MACE-MPA-0 (machine-learned potential) run on InAlHf2O6 (space group P4/mmm) (remark: without LO-TO splitting) finished: highest-frequency Γ mode without LO–TO splitting = 792 cm-1
LDA run on Mg3Cd5Se2Te6 (space group R3m) finished: formation energy per atom = -0.59 eV per atom
GGA-PBEsol run on Al1 N5 Sc3 Y1 (space group Cm) finished: average volume per atom = 11.3 A^3/atom
SevenNet-0 (machine-learned potential) run on GeBi2Te4 (space group I-4m2) finished: wavenumber of the lowest-lying optical phonon at the Brillouin zone centre (negative if imaginary) = -60.54 cm-1
LAK run on In2 N1 Te1 (space group R-3m) (remark: doubtful: it includes the strain energy of another functional's geometry) finished: formation energy per atom = 0.26 eV per atom
rVV10 run on BN (space group P63/mmc), +1.2% biaxial strain in the (0001) plane (remark: doubtful) finished: c-axis lattice parameter = 6.704 Å; vs measured: unstrained BN (hexagonal, graphite-like, P63/mmc): a = 2.504, c = 6.674 Å
LDA run on ordered Ba0.5Sr0.5F2 (space group P4/mmm) finished: Hill-averaged shear modulus GH = 34.58 GPa, aggregate Young's modulus Y (VRH) = 91.63 GPa, elastic modulus C11 = 132.5 GPa, elastic modulus C12 = 61.22 GPa, elastic modulus C13 = 65.16 GPa
HSE06@PBE run on ordered GeS0.5Se0.5 (space group P21/m) finished: computed bandgap energy = 1.51 eV; vs measured: GeS0.5Se0.5 (alloy, Pnma): band gap 1.38 eV (polarised absorption and photoreflectance)
PBE+D3(BJ) run on In3GaSe4 (space group P3m1), +2% biaxial strain in the (10-10) plane finished: c-axis lattice parameter = 16.81 Å, theoretical density = 5.240 g/cm³, avg. NN distance rNN = 2.616 Å, shortest Ga nearest-neighbour distance = 2.531 Å, longest Ga bond length in the first coordination shell = 2.637 Å, strain component in the direction normal to (10-10) = -0.913 %
MACE-MPA-0 (machine-learned potential) run on Hf1 O4 Ta1 (space group P-4m2) finished: wavenumber of the lowest-lying optical phonon at the Brillouin zone centre (negative if imaginary) = -81.40 cm-1
rigid-ion Morse (force field) run on Sc2ZnGeO6 (space group P-6m2) (remark: without LO-TO splitting) finished: highest-frequency Γ mode without LO–TO splitting = 839 cm-1
GGA-PBE run on zinc-blende niobium nitride finished: electronic density of states near the Fermi level (within about 0.2 eV) = 0.684 states/eV per atom, average band velocity magnitude at EF = 3.717 10⁵ m/s
PBE+D3(BJ) run on demicheleite-(Br) (bismuth sulfobromide) (space group Pnma), -4.5% equibiaxial strain in (100) finished: longest S bond length in the first coordination shell = 2.696 Å, strain component in the direction normal to (100) = 3.854 %
PBE+U run on Ga2 Mn2 Na2 O7 (space group P-3m1) finished: average volume per atom = 19.1 A^3/atom
GGA-PBEsol run on BaB6 (space group Pm-3m), +3% biaxial strain in the (111) plane, other dimensions held finished: avg. NN distance rNN = 1.978 Å, shortest B nearest-neighbour distance = 1.786 Å, longest B bond length in the first coordination shell = 1.808 Å
r²SCAN run on B1 Mn6 N1 Zn2 (space group P4/mmm) finished: total magnetic moment per atom = 1.89 μB/atom